First-principles data

Crystal & Symmetry & Case & Theory & V/N [Å^3/atom] & experimental value \\
\hline
AlB$_{3}$AsSb$_{3}$ & Pmm2, #25 & - & PET-OMAD-S (machine-learned potential) & 19.1 & - \\
orthorhombic Cs2PtCl2Br2 & Pmm2 & -3% (001) biaxial strain & rev-vdW-DF2 & 37.6 & - \\
BiGaWO6 & P312 & - & optB86b-vdW & 12.8 & - \\
Cu$_{3}$Sn & P6$_{3}$/mmc, #194 & - & HSE & 14.4 & Cu3Sn (Cmcm): volume = 14.29 Å³/atom (293 K, diffraction) \\